Task: estimate the rev-vdW-DF2 result for BiIS (space group C2/m, no. 12).
Answer: frequency of the lowest Γ-point optical mode (negative values denote imaginary frequencies) 37.82 cm^-1

Task: estimate the DFT (LDA) result for LiNaO (space group F-43m, no. 216).
Answer: frequency of the lowest Γ-point optical mode (negative values denote imaginary frequencies) 312.2 cm^-1

Q: What does DFT (r2SCAN) give for AsCl5Cs2 (space group I4mm, no. 107)?
A: The frequency of the lowest Γ-point optical mode (negative values denote imaginary frequencies) is 36.97 cm^-1, the ε∞ (isotropic average) is 2.779, the direction-averaged n(0) is 1.667 and the birefringence Δn (ne − no) is -0.133.

Q: What does hybrid DFT (HSE06) give for Br2K (space group C2/m, no. 12) (+3% isotropic strain within the (100) plane)?
A: The frequency of the lowest Γ-point optical mode (negative values denote imaginary frequencies) is 26.83 cm^-1.

Q: What does DFT (r2SCAN) give for In4S2SeTe3 (space group P1, no. 1)?
A: The frequency of the lowest Γ-point optical mode (negative values denote imaginary frequencies) is 34.10 cm^-1.

Task: estimate the r2SCAN+D3(BJ) result for AgF2K (space group P63/mmc, no. 194) (+3% isotropic strain within the (11-20) plane).
Answer: frequency of the lowest Γ-point optical mode (negative values denote imaginary frequencies) 24.17 cm^-1, ε∞ (isotropic average) 2.568 and direction-averaged n(0) 1.603

Task: estimate the DFT-PBEsol result for Co3O8V2 (space group P-1, no. 2).
Answer: frequency of the lowest Γ-point optical mode (negative values denote imaginary frequencies) 110.8 cm^-1

Task: estimate the PET-OMAD-S (machine-learned potential) result for TiMo2TaSi4 (space group Pmm2) (+1.5% uniaxial strain along [010]).
Answer: frequency of the lowest Γ-point optical mode (negative values denote imaginary frequencies) 94.55 cm^-1

Task: estimate the DFT-PBEsol result for MoPt3 (space group P63/mmc, no. 194).
Answer: frequency of the lowest Γ-point optical mode (negative values denote imaginary frequencies) 76.18 cm^-1

Q: What does DFT-PBEsol give for Mo3O12W (space group Cm, no. 8) (-1.2% isotropic strain within the (001) plane)?
A: The frequency of the lowest Γ-point optical mode (negative values denote imaginary frequencies) is -74.64 cm^-1.

Q: What does PET-OMAD-S (machine-learned potential) give for TiWC (space group Cm)?
A: The frequency of the lowest Γ-point optical mode (negative values denote imaginary frequencies) is 116.9 cm^-1.

Q: What does hybrid DFT (HSE06) give for Mg2S3TeZn2 (space group R3m, no. 160)?
A: The frequency of the lowest Γ-point optical mode (negative values denote imaginary frequencies) is 35.10 cm^-1.

Task: estimate the DFT-PBEsol result for As4Ca3Cd2Cu2 (space group P-3m1, no. 164).
Answer: frequency of the lowest Γ-point optical mode (negative values denote imaginary frequencies) 48.83 cm^-1

Task: estimate the PET-OMat-S (machine-learned potential) result for IrMgPtTi (space group F-43m, no. 216).
Answer: frequency of the lowest Γ-point optical mode (negative values denote imaginary frequencies) 104.7 cm^-1

Task: estimate the PET-OMat-S (machine-learned potential) result for delafossite AgInO2 (space group R-3m, no. 166) (+2.4% uniaxial deformation along [1-100]).
Answer: frequency of the lowest Γ-point optical mode (negative values denote imaginary frequencies) 79.80 cm^-1

Q: What does DFT-PBEsol give for CTi4 (space group I41/amd, no. 141)?
A: The frequency of the lowest Γ-point optical mode (negative values denote imaginary frequencies) is 84.95 cm^-1.

Q: What does DFT-PBEsol give for Ag7Ir (space group Fm-3m, no. 225)?
A: The frequency of the lowest Γ-point optical mode (negative values denote imaginary frequencies) is 81.64 cm^-1.

Q: What does MEAM (force field) give for Ni4Pt (space group I4/m, no. 87) (-4.5% uniaxial deformation along [110])?
A: The frequency of the lowest Γ-point optical mode (negative values denote imaginary frequencies) is 155.1 cm^-1.

Task: estimate the rVV10 result for S2Te2VW (space group P-6m2, no. 187).
Answer: frequency of the lowest Γ-point optical mode (negative values denote imaginary frequencies) 30.70 cm^-1

Q: What does DFT-PBEsol give for CuAu2 (space group C2/m)?
A: The frequency of the lowest Γ-point optical mode (negative values denote imaginary frequencies) is 54.87 cm^-1.

Task: estimate the MACE-MPA-0 (machine-learned potential) result for hcp Ru (+3% uniaxial deformation along [0001]).
Answer: frequency of the lowest Γ-point optical mode (negative values denote imaginary frequencies) 152.8 cm^-1

Q: What does PET-MAD-S 1.6 (machine-learned potential) give for Cu3PtTa2 (space group R-3m, no. 166) (fixed Ta2PtAl3 cell)?
A: The frequency of the lowest Γ-point optical mode (negative values denote imaginary frequencies) is 43.13 cm^-1.

Task: estimate the DFT (r2SCAN) result for Au3LiY4 (space group P4/mmm, no. 123) (+1.2% isotropic strain within the (001) plane).
Answer: frequency of the lowest Γ-point optical mode (negative values denote imaginary frequencies) 34.16 cm^-1

In experiments on S2Sn (P-3m1), the thermal conductivity is 3.45 W/(m K) (nanostructure, 16 nm, in the basal plane, 295 K, microfabricated thermoelectric measurement platform).
Task: estimate the r2SCAN+D3(BJ) result for 2H-S2Sn (-3% uniaxial deformation along [1-100]).
Answer: frequency of the lowest Γ-point optical mode (negative values denote imaginary frequencies) 203.5 cm^-1, average lattice thermal conductivity at 300 K 12.92 W/mK, κL perpendicular to c at 300 K 18.13 W/mK and isotopically pure lattice thermal conductivity κ_pure at 300 K, averaged over x, y and z 13.25 W/mK